Calculated properties

## low-cristobalite gallium orthophosphate
hybrid DFT (HSE06) results
volume per atom: 14.9 A^3/atom
lab value: volume = 13.89 Å³/atom (diffraction)

## H6LuRh (R-3m)
hybrid DFT (HSE06) results
calculated Eg: 1.72 eV

## Cd2MnS3 (P6_3mc), +1% biaxial strain in the (11-20) plane
DFT (PBEsol) results
remark: not the ground state
maximum site-projected spin moment: 4.255 μB
E(ε) − E(0): 1.171 meV atom⁻¹
mean in-plane stress σ∥ (positive = tensile): 0.809 GPa

## BeKSb (P-6m2)
DFT (PBEsol) results
volume per atom: 26.8 A^3/atom